Simulation summary

Formula & Symmetry & System & Functional & Result & lab value \\
\hline
MnFePtCo & Pmmm & -1% biaxial strain in the (100) plane & PBEsol & unit-cell parameter a 3.617 angstrom; cell length b 3.624 angstrom; length of lattice vector c 7.246 angstrom; crystallographic density D$_{x}$ 12.76 g/cm^3; avg. NN distance r$_{NN}$ 2.560 angstrom; smallest first-neighbour distance of manganese 2.559 angstrom & - \\
CdMnSeTe & Cm & +1.5% uniaxial strain along [100] & PBEsol & unit-cell parameter a 7.509 angstrom; cell length b 4.321 angstrom; length of lattice vector c 7.532 angstrom; crystallographic density D$_{x}$ 5.402 g/cm^3; avg. NN distance r$_{NN}$ 2.559 angstrom; smallest first-neighbour distance of cadmium 2.650 angstrom & - \\
La$_{2}$NiSnO$_{6}$ & P2$_{1}$/c & +0.5% biaxial strain in the (001) plane & PBE & unit-cell parameter a 5.683 angstrom; cell length b 5.850 angstrom; length of lattice vector c 9.790 angstrom; crystallographic density D$_{x}$ 6.862 g/cm^3; avg. NN distance r$_{NN}$ 2.158 angstrom; smallest first-neighbour distance of oxygen 2.089 angstrom & - \\
FeCoPd & P3m1 & -1% uniaxial strain along [0001] & PBEsol & unit-cell parameter a 2.643 angstrom; length of lattice vector c 6.112 angstrom; crystallographic density D$_{x}$ 9.935 g/cm^3; avg. NN distance r$_{NN}$ 2.467 angstrom; smallest first-neighbour distance of iron 2.394 angstrom; maximum distance from Fe to its first-shell neighbors 2.643 angstrom & - \\
Al$_{4}$P$_{2}$AsSb & Pmm2 & at 8 GPa & PBEsol & unit-cell parameter a 3.908 angstrom; cell length b 7.828 angstrom; length of lattice vector c 5.504 angstrom; crystallographic density D$_{x}$ 3.614 g/cm^3; avg. NN distance r$_{NN}$ 2.363 angstrom; smallest first-neighbour distance of antimony 2.532 angstrom & - \\
chalcopyrite MgSiN2 & I-42d & -0.8% uniaxial strain along [001] & PBE & unit-cell parameter a 4.642 angstrom; length of lattice vector c 8.017 angstrom; crystallographic density D$_{x}$ 3.091 g/cm^3; avg. NN distance r$_{NN}$ 1.850 angstrom; smallest first-neighbour distance of nitrogen 1.763 angstrom; maximum distance from N to its first-shell neighbors 1.763 angstrom & unstrained MgSiN2 (Pna21): density 3140 kg/m³ (ceramic, 300 K) \\
alpha-GeSe & Pnma & -1.6% biaxial strain in the (100) plane & rev-vdW-DF2 & unit-cell parameter a 11.06 angstrom; cell length b 3.829 angstrom; length of lattice vector c 4.311 angstrom; crystallographic density D$_{x}$ 5.513 g/cm^3; avg. NN distance r$_{NN}$ 2.592 angstrom; smallest first-neighbour distance of selenium 2.592 angstrom & GeSe (Pnma): a = 10.818, b = 3.833, c = 4.388 Å (powder XRD, on the paper's own axes); unstrained GeSe (Pnma): density 5.6 g/cm³ \\
GaB$_{5}$N$_{3}$P$_{3}$ & P$\bar{6}$m2 & - & rev-vdW-DF2 & unit-cell parameter a 3.033 angstrom; length of lattice vector c 19.93 angstrom; crystallographic density D$_{x}$ 2.705 g/cm^3; avg. NN distance r$_{NN}$ 1.752 angstrom; smallest first-neighbour distance of gallium 1.751 angstrom; maximum distance from Ga to its first-shell neighbors 1.751 angstrom & - \\
LiBO2 & P21/c & - & PBEsol & unit-cell parameter a 5.847 angstrom; cell length b 4.368 angstrom; length of lattice vector c 6.404 angstrom; crystallographic density D$_{x}$ 2.232 g/cm^3; avg. NN distance r$_{NN}$ 1.499 angstrom; conventional unit cell angle β 115.2 deg & a = 5.853, b = 4.346 Å (monoclinic, infinite BO2 chains, single crystal, P2_1/c setting, single-crystal XRD, on the paper's own axes), density 2.18 g/cm³ \\
MgGa$_{2}$SiO$_{6}$ & P$\bar{6}$m2 & at 3 GPa & PBE & unit-cell parameter a 3.176 angstrom; length of lattice vector c 11.68 angstrom; crystallographic density D$_{x}$ 4.687 g/cm^3; avg. NN distance r$_{NN}$ 1.828 angstrom; smallest first-neighbour distance of gallium 1.938 angstrom; maximum distance from Ga to its first-shell neighbors 1.938 angstrom & - \\
MoTe$_{4}$Br & - & 2D sheet, +1% uniaxial strain in its plane, at right angles to a shortest lattice vector & PBEsol & unit-cell parameter a 6.768 angstrom; cell length b 15.86 angstrom; avg. NN distance r$_{NN}$ 2.748 angstrom; geometric thickness (center to center of the outermost atoms) 4.496 angstrom; smallest first-neighbour distance of tellurium 2.693 angstrom; maximum distance from Te to its first-shell neighbors 2.933 angstrom & - \\
Zr$_{2}$CN & R$\bar{3}$m & +0.5% biaxial strain in the (0001) plane & PBE & unit-cell parameter a 3.308 angstrom; length of lattice vector c 16.09 angstrom; crystallographic density D$_{x}$ 6.809 g/cm^3; avg. NN distance r$_{NN}$ 2.330 angstrom; smallest first-neighbour distance of zirconium 2.326 angstrom; maximum distance from Zr to its first-shell neighbors 2.342 angstrom & - \\
TiTaNb$_{4}$N$_{6}$ & P3m1 & - & PBE & unit-cell parameter a 2.951 angstrom; length of lattice vector c 17.11 angstrom; crystallographic density D$_{x}$ 8.803 g/cm^3; avg. NN distance r$_{NN}$ 2.216 angstrom; smallest first-neighbour distance of nitrogen 2.190 angstrom; maximum distance from N to its first-shell neighbors 2.240 angstrom & - \\
Hf$_{2}$TiVN$_{4}$ & P4mm & at 2 GPa & r²SCAN & unit-cell parameter a 3.090 angstrom; length of lattice vector c 8.752 angstrom; crystallographic density D$_{x}$ 10.17 g/cm^3; avg. NN distance r$_{NN}$ 2.074 angstrom; smallest first-neighbour distance of hafnium 2.074 angstrom; maximum distance from Hf to its first-shell neighbors 2.362 angstrom & - \\
NbRuO$_{4}$ & P2$_{1}$/c & at 4 GPa & PBE & unit-cell parameter a 4.963 angstrom; cell length b 4.956 angstrom; length of lattice vector c 4.979 angstrom; crystallographic density D$_{x}$ 6.996 g/cm^3; avg. NN distance r$_{NN}$ 2.025 angstrom; mean bond length between the Ru site and its 6 nearest neighbours 2.032 angstrom & - \\
Mg2CdHgTe4 & Cm & +0.75% biaxial strain in the (001) plane & PBEsol & unit-cell parameter a 15.31 angstrom; cell length b 4.630 angstrom; length of lattice vector c 7.840 angstrom; crystallographic density D$_{x}$ 5.305 g/cm^3; avg. NN distance r$_{NN}$ 2.799 angstrom; smallest first-neighbour distance of tellurium 2.790 angstrom & - \\